DFT-HSE06 run on h-BN (P63/mmc) finished: calculated smallest direct gap = 4.884 eV; vs expt.: BN (hexagonal (layered), P63/mmc): smallest direct gap = 6.42 eV (film, 300 K, photocurrent excitation spectroscopy)
DFT-HSE06 run on rock-salt CaSe (Fm-3m) finished: calculated smallest direct gap = 4.142 eV; vs expt.: smallest direct gap = 4.9 eV (NaCl type, single crystal, 2 K, direct gap at X point)
HSE06@PBE run on stannous oxide (SnO) (Pmn2₁), (010) biaxial strain, ε = +1% finished: calculated smallest direct gap = 2.627 eV; vs expt.: unstrained SnO (P4/nmm): smallest direct gap = 2.5 eV
HSE06@PBE run on Ca₂HgGa₂O₆ (R3̄m) finished: calculated smallest direct gap = 2.125 eV
DFT-PBE run on Y₂Sc₄AlN₇ (Imm2), uniaxial strain ε = +3% along [100] finished: calculated smallest direct gap = 0.369 eV
HSE06@PBE run on HfSSe (R3m) finished: calculated smallest direct gap = 1.877 eV
PBEsol0 run on lithium metaaluminate (LiAlO₂) (P3m1) finished: calculated smallest direct gap = 4.249 eV
DFT-HSE06 run on Sc2PtPdBi2 (R3m) finished: calculated smallest direct gap = 0.197 eV